Computed values

SG4 run on InS (Pnnm) (remark: doubtful: it relaxed to a cell whose proportions differ from the given one's by over 8%) finished: volume = 22.5 A^3/atom; vs measured: volume = 23.29 Å³/atom (diffraction)
LDA run on CaZn4Se4Te (Imm2), +1.5% shear strain between [100] and [010] finished: strain energy = 0.180 meV atom⁻¹, τ_shear = 0.152 GPa
SevenNet-0 (machine-learned potential) run on cubic ordered W₃Ge₀.₅Si₀.₅ (Pm-3, #200) finished: bulk modulus = 282 GPa
PBEsol run on Mg2CdSc6In3 (C2/m), -1.2% biaxial strain in the (100) plane (remark: without LO-TO splitting) finished: highest optical phonon frequency at Γ = 286 cm⁻¹
MACE-MPA-0 (machine-learned potential) run on Nb2Ru3Co (R-3m) finished: formation enthalpy = -0.09 eV atom⁻¹
MACE-MPA-0+D3(BJ) (machine-learned potential) run on Y2H2SeS3 (Pm) finished: Voigt–Reuss–Hill shear modulus = 15.78 GPa, Hill-averaged Young's modulus = 40.13 GPa, ω_max(Γ) of the simulation cell = 2529 cm⁻¹, energy relative to the composition-weighted average of YHSe₂ and YHS₂ in their Pmn21 forms = 4.478 meV atom⁻¹, ν_VRH = 0.272
r2SCAN run on tetragonal Ag1 Mg1 Sn2 Sr1 (I-4m2, #119), -1.5% uniaxial strain along [001] (remark: without LO-TO splitting) finished: highest optical phonon frequency at Γ = 241 cm⁻¹
PBEsol run on MgTaAu2 (I4/mmm) finished: lowest optical-branch frequency at the BZ center (negative for an imaginary mode) = 81.91 cm⁻¹, electron-phonon coupling strength λ = 0.690, electron MFP at 300 K = 3.371 nm
PBEsol+D3 run on monoclinic Au1 Cl2 H1 Na4 (P2/m, #10) finished: volume = 21.1 A^3/atom
PBEsol run on monoclinic Co1 Mn1 Ni10 (C2/m, #12) finished: lowest optical-branch frequency at the BZ center (negative for an imaginary mode) = 147.4 cm⁻¹
Stillinger-Weber (force field) run on tetragonal ordered CdS₀.₅Se₀.₅ (I-42d, #122) finished: volume = 26.2 A^3/atom
HSE06 run on tetragonal Ni1 Rh2 Zn4 (I4/mmm, #139) finished: lowest optical-branch frequency at the BZ center (negative for an imaginary mode) = 72.12 cm⁻¹
HSE06 run on rhombohedral As2 Ba1 Mg2 O8 (R-3, #148), at 6 GPa finished: calculated VBM–CBM gap = 5.77 eV
HSE06 run on cubic Al1 Ba2 Bi1 O6 (Fm-3m, #225) finished: calculated smallest valence-to-conduction band gap at the same k-point = 1.455 eV
PBEsol run on hexagonal Mg5 Sr1 (P6/mmm, #191) (remark: without LO-TO splitting) finished: highest optical phonon frequency at Γ = 239 cm⁻¹
PBEsol run on K2AlF6 (P-3m1) (remark: without LO-TO splitting) finished: highest optical phonon frequency at Γ = 558 cm⁻¹
r²SCANh run on hexagonal Bi1 K2 Na1 (P6₃/mmc, #194), -2% biaxial strain in the (0001) plane finished: calculated VBM–CBM gap = 0.70 eV
PET-OMAD-S (machine-learned potential) run on SrPdSb (P63/mmc) finished: volume = 26.6 A^3/atom
PBEsol+DMFT run on cubic Cr1 Fe1 Ta2 (Fm-3m, #225), +1% biaxial strain in the (001) plane finished: calculated VBM–CBM gap = 0.00 eV
rev-vdW-DF2 run on trigonal Ga1 In2 N4 Y1 (P3m1, #156) (remark: doubtful: it includes the strain energy of another functional's geometry) finished: formation enthalpy = -0.50 eV atom⁻¹
PBEsol run on PtPd2Cd (Cmmm) finished: volume = 15.5 A^3/atom
PBEsol run on V2TaSn (Cmcm) (remark: without LO-TO splitting) finished: highest optical phonon frequency at Γ = 287 cm⁻¹
HSE06 run on tetragonal Ag1 Cd2 Ga1 Se4 (I-42m, #121) finished: calculated VBM–CBM gap = 1.40 eV; vs measured: Ag1 Cd2 Ga1 Se4 (phase not stated): band gap = 1.7 eV (293 K, approximate value)
MACE-MPA-0 (machine-learned potential) run on AuRhTe2 (R-3m) finished: C44 = 9.40 GPa, ν_VRH = 0.383, vL (polycrystal) = 3.368 km s⁻¹, polycrystalline transverse sound velocity = 1.469 km s⁻¹, θD from elastic constants = 163.8 K